Computed values

| Compound | Space group | Case | measured | Method | Computed VBM–CBM gap [eV] |
|---|---|---|---|---|---|
| tetragonal Cr4Al3 | I4/mmm | (001)-plane biaxial strain: +1.6% | - | SCAN | 0.00 |
| orthorhombic Sc4PdPtAl2 | Pmm2 | keeping the Y4PdPtAl2 lattice | - | r2SCAN | 0.00 |
| RbK2Cu3Sb2 | R-3m | - | - | HSE06 | 1.82 |
| Hf2Cu2PbSiAs2 | P-4m2 | on the lattice of Hf2Cu2GeSiAs2 | - | r2SCAN | 0.00 |
| rhombohedral P | R-3m | -1.2% strain applied along the [0001] axis | unstrained P (orthorhombic layered black phosphorus, Cmce): band gap = 0.3 eV (electrical measurements) | HSE06+D3 | 3.68 |
| hexagonal TiCr2AlC2 | P6_3/mmc | pressure: 20 GPa | - | PBEsol+DMFT | 0.00 |
| tetragonal LaSi2 | I4_1/amd | at the lattice parameters of CmSi2 | unstrained LaSi2 (tetragonal, I41/amd): band gap = 0 eV (a metal, no gap) | PBEsol+U | 0.00 |
| trigonal Mn2Rh3As | P-3m1 | keeping the Mn2Rh3Sb lattice | - | PBEsol+DMFT | 0.00 |
| monoclinic Ta2PdS6 | C2/m | (001)-plane biaxial strain: -1.5% | Ta2PdS6 (C2/m): band gap = 0.82 eV (nanostructure, 3 layers) | r²SCAN+D3(BJ) | 0.00 |
| orthorhombic Li2CdSiS2Se2 | Fmm2 | - | - | GW (G₀W₀@HSE06) | 3.69 |
| Mg4SnSe2Te3 | R3m | - | - | HSE06 | 0.37 |
| SnMgSSe | - | freestanding sheet, in-plane εxx = εyy = +2.25% | - | HSE06 | 1.94 |